r2SCAN+rVV10 run on EuIF (space group Pnma) finished: volume = 26 Å3/atom
r2SCAN run on HfZr2B6 (space group P6/mmm) finished: volume = 10 Å3/atom
r2SCAN run on NaScTi2O6 (space group P21/m), spin-restricted finished: volume = 10 Å3/atom
vdW-DF-cx run on PbSbO2I (space group C2/m), no spin finished: volume = 21 Å3/atom
HSEsol run on ZnSeS (space group P213) finished: volume = 19 Å3/atom
r2SCAN run on LuZn3 (space group Pnma) finished: volume = 17 Å3/atom
r2SCAN+rVV10 run on BaMgTe2 (space group Pnma) finished: volume = 36 Å3/atom
PBE run on Ti3Fe2Al3 (space group P4/mmm) finished: volume = 14 Å3/atom
r2SCAN0 run on RbKBr2 (space group Fm-3m) finished: volume = 33 Å3/atom
optB86b-vdW run on PdSiS3 (space group C2/m) finished: volume = 21 Å3/atom
rev-vdW-DF2 run on Cs2Ta3I9 (space group C2/m) finished: volume = 38 Å3/atom
HSE06 run on BaAlSnH (space group P3m1) finished: volume = 24 Å3/atom
r2SCAN+rVV10 run on Cs2PdI3Cl (space group Amm2) finished: volume = 45 Å3/atom
r2SCAN run on NaSrAgC4 (space group R3m) finished: volume = 24 Å3/atom
r2SCAN+rVV10 run on KMo2O4 (space group P-1) finished: volume = 13 Å3/atom
r2SCAN run on Sr2HfO4 (space group Cmce) finished: volume = 15 Å3/atom
r2SCAN+rVV10 run on Sc(OH)2Br (space group C2/m) finished: volume = 14 Å3/atom
r2SCAN run on Hf(CN2)2 (space group C2/c) finished: volume = 16 Å3/atom
r2SCAN+rVV10 run on CsKH2 (space group R-3m) finished: volume = 26 Å3/atom
PBE run on Rb2LiVO4 (space group Cmc21) finished: volume = 18 Å3/atom [measured: volume = 17.05 Å³/atom (diffraction)]
r2SCAN run on TaWFeB2 (space group Cmmm) finished: volume = 11 Å3/atom
r2SCAN+U run on LiLa2MoO6 (space group P21/c) finished: volume = 13 Å3/atom [measured: volume = 12.54 Å³/atom (295 K, diffraction)]
r2SCAN run on SrZn2N2 (space group I41/amd) finished: volume = 16 Å3/atom
r2SCAN run on AuVS2 (space group R-3m) finished: volume = 19 Å3/atom [measured: AuVS2 (P63/mmc): volume = 16.49 Å³/atom (diffraction)]